Formula; Space group; Case; Theory; Remark; Result; lab value
Ta2Nb5; I4/mmm; neutral Ta vacancy, 35-atom cell; r²SCAN+SOC; -; electronic DOS in a window of about ±0.4 eV centered on the Fermi energy 1.298 states/eV per atom; -
monoclinic NbPtS2Se2; Cm; -; GAM; -; theoretical bandgap 0.00 eV; -
orthorhombic FeCl4; Cmmm; neutral Fe on the Cl site (1-fold site), 30-atom supercell, Cl-rich conditions; MACE-MPA-0 (machine-learned potential); doubtful: it includes the strain energy of another functional's geometry; formation energy E_f 2.57 eV; -
monoclinic CaO2; C2/c; -; HSE06; -; shortest interatomic contact 1.465 Å; -
hexagonal Ta2Mn3Si; P6_3/mmc; (10-10) facet, 8.3-Å-thick slab; HISS; doubtful: the cells may be in different spin or electronic states, so their differences needn't come from the stated change; net magnetization 1.26 μB/atom; -
rhombohedral BaMgAuZn; R3m; -; r²SCAN+SOC; -; ΔH_f -0.47 eV atom⁻¹; -
rhombohedral Au3Cu; R-3m; (11-20) facet, 8.5-Å-thick slab; HSE06; doubtful: it includes the strain energy of another functional's geometry; surface formation energy 1.09 J m-2; -
tetragonal MgLa2CBi; P4/mmm; -; OFR2; -; electronic DOS in a window of about ±0.4 eV centered on the Fermi energy 0.458 states/eV per atom; -
trigonal CsSrBiBr6; P312; (11-20) facet, 15.3-Å-thick slab; HSE06; -; electron affinity χ 3.43 eV; -
trigonal BaSrAg2Zn2; P-3m1; (11-20) facet, 6.9-Å-thick slab; optB88-vdW; -; work function Φ 2.27 eV; -
trigonal Cs2PtF6; P-3m1; -; r²SCAN; -; volume 18.6 Å^3/atom; -
Hf3S5Te; P31m; sheet, 4 layers; r²SCAN+D3(BJ); -; effective mass of electrons 0.46 mₑ; -
monoclinic Sr2LuNbO6; P2_1/c; -; HSE06; -; "cell parameter a 5.766 Å; cell length b 5.826 Å; c 9.994 Å; density 6.516 g cm⁻³; ⟨d_NN⟩ 2.114 Å; conventional unit cell angle β 125.1 deg"; a = 5.781, b = 5.81 Å (powder, synchrotron X-ray diffraction, on the paper's own axes)
monoclinic Hf5Te6Se2; C2/m; -; r²SCAN; -; "density 8.289 g cm⁻³; ⟨d_NN⟩ 2.764 Å; cell parameter a 13.25 Å; cell length b 7.996 Å; c 9.460 Å; conventional unit cell angle β 133.5 deg"; -
rhombohedral Zr2Mo2C3; R3m; (11-20) facet, 6.3-Å-thick slab; HSE06; -; theoretical bandgap 0.00 eV; -
cubic EuHg; Pm-3m; (110) facet, 10.7-Å-thick slab; HISS; doubtful; electronic DOS in a window of about ±0.2 eV centered on the Fermi energy 0.609 states/eV per atom; -
orthorhombic Pb4Sn4SeS5Te2; Fmm2; -; PET-OMat-S (machine-learned potential); -; highest zone-center phonon frequency of the computed cell 209.4 cm-1; -
monoclinic In5Ga2P5As2; Cm; Ge substituting for Ga (next to 4 P), 1 of 6 replaced; r²SCAN; doubtful; substitution energy E_sub 1.42 eV; -
rhombohedral Zr2TiVN4; R3m; (11-20) facet, 4.6-Å-thick slab; HSE03; -; theoretical bandgap 0.00 eV; -
half-Heusler HfPtPb; F-43m; (110) surface, 6.8 Å film; r²SCAN; -; work function Φ 4.43 eV; -
triclinic HgCd2SSe2; P1; -; PBEsol; doubtful: it relaxed to a cell whose proportions differ from the given one's by over 8%; "modulus of rigidity (Hill average) 15.47 GPa; Hill-averaged Young's modulus 42.41 GPa; Poisson's ratio ν_H in the Hill approximation 0.371; aggregate compressional wave velocity V_P 3.464 km/s; transverse wave speed c_T in a polycrystalline solid 1.570 km/s; Θ_D (elastic) 175.4 K"; -
RhPtGe; F-43m; -; HSE06; -; bulk modulus B_0 210 GPa; -
tetragonal V7Co; I4/mmm; (100) facet, 6.2-Å-thick slab; PBEsol; -; surface formation energy 2.92 J m-2; -
tetragonal BaPt2Ga2; P4/nmm; neutral vacant Pt site (5-fold site), 30-atom cell, μ_i = μ_i(pure element); PBEsol; -; formation energy E_f 2.05 eV; -